## YSc3In2N6 (space group Pmmm)
PBEsol results
calculated band gap: 0.63 eV

## (010)-oriented AlRbO2 surface (space group No. 33), 11.9 Å slab
HSE06@PBE results
calculated band gap: 4.39 eV

## (110)-oriented Li3As surface (space group No. 225), 19.5 Å slab
vdW-DF results
calculated band gap: 1.31 eV

## zinc-blende SiGe (space group F-43m)
HSE06@PBE results
calculated band gap: 1.09 eV
expt.: Si0.5Ge0.5 (alloy, amorphous): optical gap = 1.45 eV (film, hydrogenated a-Si,Ge:H, about 50 at.% Ge, glow discharge, Tauc plot)

## CdCaCl4 (space group No. 12)
HSE06@PBE results
calculated band gap: 5.10 eV

## Ti2SrBaO6 (space group No. 225)
HSE06 results
calculated band gap: 3.17 eV
expt.: Ba0.5Sr0.5TiO3 (alloy, Pm-3m): optical gap = 3.05 eV (film, spin-coated at 5500 rpm on Si, annealed at 850 C, Tauc plot from reflectance)

## (010)-oriented Al2Ga2InAs5 surface (space group No. 8), 6.2 Å slab
LDA results
calculated band gap: 0.31 eV

## ordered Sn0.75Si0.25 (space group No. 115)
LDA results
calculated band gap: 0.00 eV

## tetragonal SrTiO3 (space group I4/mcm), (100) surface, 5.6 Å film
PBE results
calculated band gap: 3.08 eV
expt.: bulk SrTiO3 (perovskite, I4/mcm): band gap = 3.26 eV (single crystal, 3 K, optical absorption)

## HfOS (space group P213), (001) surface, 8.4 Å film
LDA results
calculated band gap: 2.02 eV

## (11-20)-oriented Ga3PAs2 surface (space group No. 156), 5.9 Å slab
PBE0@PBE results
calculated band gap: 1.53 eV

## (110)-oriented TlCsClI surface (space group No. 99), 6.8 Å slab
HSE06@PBE results
calculated band gap: 4.11 eV

## Al3As2P (space group No. 44)
PBE results
calculated band gap: 1.47 eV

## (100)-oriented Pt2TiZrSi2 surface (space group No. 31), 3.8 Å slab
vdW-DF-C09 results
calculated band gap: 0.00 eV

## WK2Cl6 (space group No. 225)
LAK results
calculated band gap: 0.00 eV

## Ag2Mg (space group No. 71)
PBE results
calculated band gap: 0.00 eV